Computed values

Calculations on a nanosheet of BiInSe3 (-1.6% biaxial strain in its plane) with PBE+SOC (remark: doubtful) yield an ionization potential of 6.03 eV.

With r²SCAN, we obtain for Fe2RbS3 (space group Cmcm) (-0.8% uniaxial strain along [100]) an electronic density of states near the Fermi level (within about 0.4 eV) of 0.571 states/eV per atom, a spin polarization P close to the Fermi level of 45.46 % and a max. atomic spin moment m_s of 2.274 μ_B.

Calculations on Hf3ZrO8 (space group P-42m) (-2% uniaxial strain along [001]) with GGA-PBE yield a strain energy of 4.052 meV per atom and a uniaxial stress σ (positive in tension) of -5.816 GPa.

Calculations on As3In4Sb (space group P3m1) with GGA-PBE yield a C44 of 18.82 GPa.

With PBE+D3(BJ), we obtain for MoReS3Se (space group P3m1) (-1.5% biaxial strain in the (0001) plane) an electronic density of states near the Fermi level (within about 0.2 eV) of 0.331 states/eV per atom, a strain energy of 4.548 meV per atom and an average in-plane normal stress (+ tensile, − compressive) of -3.075 GPa.

With RPBE, we obtain for C2NbTa (space group P4/mmm) a bulk modulus B_0 of 307 GPa.

Calculations on AuBr6Cs2P (space group P4/mmm) with r²SCAN (remark: doubtful: the k-mesh, or the interpolation on it, may be too coarse) yield an electronic density of states near the Fermi level (within about 0.2 eV) of 0.132 states/eV per atom.

Calculations on B2 ZrRu (space group Pm-3m) with GGA-PBE (remark: without LO-TO splitting) yield a maximum zone-center phonon frequency (no LO-TO splitting) of 187 1/cm.

Calculations on HfO6Sr2Zr (space group Pmm2) (on the lattice of Sr2HfTiO6) with GGA-PBEsol yield a computed energy band gap of 3.66 eV.

Measurements on unstrained BiO2 (P21/m) find a volume of 23.80 Å³/atom (298 K, diffraction). With PET-OMat-S (machine-learned potential), we obtain for BiO2 (space group P42/mnm) (+3.6% uniaxial strain along [001]) a V/N of 16.1 A^3/atom.

Calculations on SnW3S7Se (space group P3m1) with rev-vdW-DF2 yield a V/N of 19.3 A^3/atom.

Measurements on O5Ta2 (Amm2) at ambient pressure find a band gap of 4.0 eV (powder, diffuse reflectance). Calculations on O5Ta2 (space group I4/mmm) (at 10 GPa) with DFT-LDA yield a computed lowest direct band-gap energy E_dir of 1.675 eV.

Calculations on hcp Ni (space group P63/mmc) with DFT-LDA (remark: without LO-TO splitting) yield a maximum zone-center phonon frequency (no LO-TO splitting) of 319 1/cm.

With MACE-MPA-0 (machine-learned potential), we obtain for Li2S4SnZn (space group I-4) a V/N of 21.8 A^3/atom.

Calculations on CN3Zr4 (space group Cmmm) with GGA-PBE yield a V/N of 12.5 A^3/atom.

Calculations on CoNi6Pt (space group R-3m) with PET-OMat-S (machine-learned potential) yield a ΔE_f of 0.07 eV per atom.